Simulation summary

Compound  Space group  measured  Theory  Atomic volume [Å³ per atom]
CdAs4  #14  -  r2SCAN meta-GGA  25
W2GeSi3  #129  -  r2SCAN meta-GGA  14
TcSi23O44(BO3)  P1  -  r2SCAN meta-GGA  13
Ba2AuO3  #12  -  r2SCAN+rVV10  18
SbBO4  #141  -  r2SCAN meta-GGA  9
Cu2NiFeS4  #111  -  r2SCAN meta-GGA  17
lithium magnesium orthophosphate  #146  LiMgPO4 (Pnma): volume = 10.05 Å³/atom (diffraction)  r2SCAN meta-GGA  12
ZnBe3Te4  P63mc  -  r2SCAN+rVV10  24